Crystal	Space group	System	Functional	Remark	Result	experiment
rhombohedral AgBiF4	R-3m, No. 166	at the lattice parameters of NaBiF4	GGA-PBE	doubtful	hole mass (harmonic mean over directions) 3.768 m_e	-
CdI2	-	atomically thin sheet, isotropic in-plane strain of -2%	HSE06@PBE	-	theoretical band gap 3.25 eV	-
monoclinic PtNi3Ge2Si2	Pm, No. 6	uniaxial strain ∥ [010]: -1%	GGA-PBEsol	-	longest distance from Ge to its first shell of neighbours 2.877 Å; mean transverse strain 0.388 %	-
rock salt ScN	Fm-3m, No. 225	-	SevenNet-0 (machine-learned potential)	-	volume 11.5 Å³ per atom	volume = 11.46 Å³/atom (diffraction)
hexagonal Ti2MoAlC2	P63mc, No. 186	-	RPBE	-	volume 12.7 Å³ per atom	-
orthorhombic Mo2P3F3	Cmmm, No. 65	-	GGA-PBE	-	density of states within about 0.2 eV of the Fermi level 0.404 states/eV per atom; shear modulus (Hill average) 40.30 GPa; Young's modulus (Hill average) 105.9 GPa; Poisson's ratio (Hill average) 0.314; longitudinal speed of sound in a polycrystal 6.576 km/s; transverse speed of sound in a polycrystal 3.425 km/s	-
monoclinic Sc2Ti2O7	C2/m, No. 12	uniaxial strain ∥ [100]: -0.75%	MACE-MPA-0 (machine-learned potential)	-	volume 13.5 Å³ per atom	-
trigonal CdHgZn2S4	P3m1, No. 156	+2% (10-10) biaxial strain	LDA	without LO-TO splitting	top optical phonon 336 cm⁻¹	-
cubic CdSn3Te4	P-43m, No. 215	at the lattice parameters of CdZn3Te4	GGA-PBEsol	-	mean distance to the nearest neighbour 2.627 Å; mean distance from the Sn site to its 4 nearest neighbours 2.707 Å	-
trigonal Cs2MnCuI6	P-3m1, No. 164	-	GGA-PBE	-	volume 40.3 Å³ per atom	-
monoclinic KCrAs2S7	C2, No. 5	+2.4% (001) biaxial strain	GGA-PBEsol	-	longest distance from S to its first shell of neighbours 2.404 Å; strain normal to the (001) plane -1.406 %	-
trigonal Pb2Ni2Te5	P-3m1, No. 164	-	LDA	-	theoretical band gap 0.00 eV	-
monoclinic WMoS2Se2	Cm, No. 8	(100)-plane biaxial strain: +1%, cell clamped out of plane	LDA	-	energy relative to the unstrained cell 3.086 meV/atom; mean in-plane stress, positive in tension 2.601 GPa	-
monoclinic InS	C2/m, No. 12	-	PET-OMAD-S+D3(BJ) (machine-learned potential)	-	shear modulus (Hill average) 23.50 GPa; Young's modulus (Hill average) 62.01 GPa; Poisson's ratio (Hill average) 0.319	-
SnSiSSe3	-	sheet	r²SCAN	doubtful	ionization potential 6.21 eV	-
tetragonal GaAl3P2Sb2	P-4m2, No. 115	-	GGA-PBE	without LO-TO splitting	top optical phonon 389 cm⁻¹	-
tetragonal ordered AlP0.25As0.75	I-42m, No. 121	-	mBJ	-	theoretical smallest direct gap 2.212 eV	-
Fe2SbCl	-	sheet, on the lattice of Fe2AsCl	GGA-PBEsol	-	net moment 1.23 μB per atom	-
ZrSi4C5	R3m	-	SevenNet-l3i5 (machine-learned potential)	-	energy of formation -0.10 eV per atom	-
monoclinic ordered Ge1.5Si1.5N4	C2, No. 5	+1.5% (010) biaxial strain	GGA-PBE	-	longest distance from N to its first shell of neighbours 1.901 Å; strain normal to the (010) plane -1.578 %	-
orthorhombic PSbO4	Cmmm, No. 65	-	r²SCAN	-	theoretical band gap 0.00 eV	-
orthorhombic Ba2SrTi3O9	Pmm2, No. 25	uniaxially strained by +2% along [010], zero transverse strain	GGA-PBE	-	theoretical band gap 1.84 eV	-
L12 Ni3Mn	Pm-3m	-	SevenNet-0 (machine-learned potential)	-	volume 11.3 Å³ per atom	volume = 11.60 Å³/atom (diffraction)
La2Co3	Cmce	+0.8% uniaxial strain along [001]	r²SCAN+rVV10	-	net moment 0.49 μB per atom	-